Computed values

According to HSE, VAu$_2$ (space group Cmcm) (-3% strain applied along the [100] axis) (remark: doubtful) has an electronic density of states near the Fermi level (within about 0.4 eV) of 0.317 states/eV per atom, a largest atomic spin magnetic moment of 2.505 Bohr magnetons, a strain-induced change in total energy of 7.710 meV/atom and a uniaxial stress (tension positive) of -5.307 GPa. According to LDA, CuFeBi (space group P4/nmm) (remark: doubtful) has a magneto-crystalline anisotropy energy per atom (positive values indicate an easy axis) of -0.387 meV/atom and a volumetric magnetocrystalline anisotropy K$_{mc}$ (positive for easy axis, negative for easy plane) of -3.837 MJ/m³. According to LDA, CoCu$_4$Al$_7$ (space group Cmm2) (external pressure of 16 GPa) has an average volume per atom of 12.1 Å^3/atom. According to SevenNet-l3i5 (machine-learned potential), SnTe (space group P63/mmc) (started as NiAs type) has an average volume per atom of 33.4 Å^3/atom. Experiment gives SnTe (Fm-3m) a volume of 31.55 Å³/atom (diffraction).